Calculated properties

Compound & Space group & System & Theory & Remark & Result & experiment \\
\hline
ordered Cd$_{0.5}$Zn$_{0.5}$Se & P3m1 & - & DFT-PBEsol & - & cell volume per atom 25.2 Å³ per atom & - \\
Mg1 Pd2 Zr1 & P6$_3$/mmc & - & PET-MAD-S 1.6 (machine-learned potential) & without LO-TO splitting & top zone-centre optical mode 303 cm^-1 & - \\
Lu1 O3 Sc1 & R-3c & - & DFT-r2SCAN & - & formation energy from the elements -3.62 eV/atom & - \\
ZnPb4SeTe4 & Imm2 & - & DFT-PBEsol & doubtful: the gap is so narrow that the bands may be inverted & average electron effective mass 0.54 m0 & - \\
La1 Pd2 Zr2 & I4/mmm & - & DFT-HSE06 & doubtful: it includes the strain energy of another functional's geometry & formation energy from the elements -0.56 eV/atom & - \\
I1 O6 Pt1 Rb1 & P-31c & - & OFR2 & - & average electron effective mass 2.63 m0 & - \\
FeIr4In3 & P4/mmm & - & DFT (LDA) & - & formation energy from the elements 0.02 eV/atom & - \\
Fe2 O5 Sr2 & Pbcm & uniaxial ε_[010] = +1.6%, ε$_⊥$ = 0 & rigid-ion Morse (force field) & doubtful: it relaxed to a cell whose proportions differ from the given one's by over 8% & E$_{strain}$ 2.081 meV/atom; axial stress under uniaxial loading (tensile positive) 3.040 GPa & - \\
As1 Te1 & Cmcm & - & SCAN+rVV10 & doubtful: it includes the strain energy of another functional's geometry & formation energy from the elements 0.17 eV/atom & - \\
La1 Ni1 Ru1 Sn2 & P4/nmm & - & LAK & doubtful: it includes the strain energy of another functional's geometry & formation energy from the elements -0.45 eV/atom & - \\
Hf1 S3 Se1 Sn1 & Cm & - & r2SCAN+D3(BJ) & doubtful: the gap is so narrow that the bands may be crossed or inverted & calculated E$_g$^dir 0.719 eV & - \\
Fe2AlB2 & Cmmm & +3.6% uniaxial strain along [100], other dimensions held & DFT-r2SCAN & - & average DOS within approximately ±0.2 eV of the Fermi level 0.150 states/eV per atom; spin polarisation in the vicinity of the Fermi level 58.47 %; highest spin magnetic moment among all atomic sites 1.621 Bohr magnetons; axial stress under uniaxial loading (tensile positive) 15.23 GPa & unstrained Fe2AlB2 (orthorhombic Fe2AlB2 type, Cmmm): ordered moment = 1.4 μB (for Fe, neutron powder diffraction) \\
Ag1 Bi1 Cu1 O3 & Pc & - & HSE12s+SOC & - & calculated E$_g$^dir 0.474 eV; reciprocal of the direction-averaged inverse hole effective mass 1.150 m0 & - \\
O3 S1 Zn4 & I-42m & [110] axis strained uniaxially by +1.6% & DFT-HSE06 & - & mean transverse normal strain -0.541 % & - \\
Cu1 Sb2 Sn1 & I-42d & - & PET-OMAD-S (machine-learned potential) & - & Hill-averaged shear modulus G$_H$ 5.52 GPa; VRH Young's modulus 15.98 GPa; C$_{11}$ 53.94 GPa; C$_{12}$ 49.63 GPa; C$_{13}$ 50.02 GPa; C$_{33}$ 57.94 GPa & - \\
trigonal lithium niobate & - & - & DFT-PBEsol & - & minimum optical phonon frequency ω$_{min}$ at the Γ point (imaginary modes negative) 148.2 cm^-1; one-third of the trace of the high-frequency dielectric tensor 5.483; zero-frequency electronic refractive index (directional average) 2.342; birefringence Δn (n$_e$ − n$_o$) -0.036 & electronic permittivity = 4.5 (single crystal, at 1060 nm, square of refractive index at 1.06 um), refractive index = 2.286 (trigonal, at 633 nm), size of the birefringence = 0.09 (single crystal, at 589 nm) \\
Au1 Cu1 In2 & P-6m2 & - & DFT-PBEsol & - & minimum optical phonon frequency ω$_{min}$ at the Γ point (imaginary modes negative) 53.70 cm^-1 & - \\
Bi1 Cl6 Mg1 Rb1 & P312 & P = 1.5 GPa & DFT (LDA) & - & cell volume per atom 26.9 Å³ per atom & - \\
O6 Ta2 V1 & P4$_2$/mnm & - & DFT-PBEsol & not the ground state & calculated band gap 0.00 eV & - \\
CrSeO6 & P4/mmm & - & CHGNet 0.3.0 (machine-learned potential) & without LO-TO splitting & top zone-centre optical mode 633 cm^-1 & - \\
Al1 Rh7 & Fm-3m & - & WC & - & average DOS within approximately ±0.2 eV of the Fermi level 0.989 states/eV per atom & - \\
Zr2Sc4FeAs2 & Amm2 & - & DFT-HSE06 & - & average DOS within approximately ±0.2 eV of the Fermi level 0.862 states/eV per atom & - \\
Na3AlF6 & I4/mmm & at 15 GPa & DFT-HSE06 & - & calculated E$_g$^dir 7.973 eV & - \\
Ga & Pa-3 & - & DFT-PBEsol & doubtful & average DOS within approximately ±0.2 eV of the Fermi level 0.371 states/eV per atom & - \\
CrV2ZnN & P4/mmm & - & PBEsol+DMFT & - & largest lasting magnetic moment of any d shell in the paramagnetic regime 0.768 Bohr magnetons; max. d-shell μ$_{inst}$ 2.167 Bohr magnetons; quasiparticle mass renormalization 1.577 & - \\
Cu4 Ni3 Pt1 & P2/m & - & MACE-MPA-0 (machine-learned potential) & - & minimum optical phonon frequency ω$_{min}$ at the Γ point (imaginary modes negative) 95.43 cm^-1 & - \\
As1 Cr1 O1 Si1 & Pmma & - & DFT-PBEsol & - & formation energy from the elements -0.56 eV/atom & - \\
Ge1 O6 Ta1 Y1 & P312 & - & DFT-HSE06 & - & ΔE vs. P-31c order 2.368 meV/atom & - \\
Al3 As3 B5 Sb5 & P3m1 & - & DFT-HSE06 & - & average DOS within approximately ±0.4 eV of the Fermi level 0.096 states/eV per atom & - \\
Co4 Mo1 Ti3 & R-3m & - & BEEF-vdW & - & total magnetic moment per atom 0.66 μ_B/atom & - \\
C2 Cl16 Si6 & P-1 & P = 3 GPa & r2SCAN+D3(BJ) & - & cell volume per atom 21.1 Å³ per atom & - \\
ordered Ba$_{0.5}$Ca$_{0.5}$SnO$_3$ & R32 & - & SevenNet-l3i5 (machine-learned potential) & - & cell volume per atom 13.9 Å³ per atom & - \\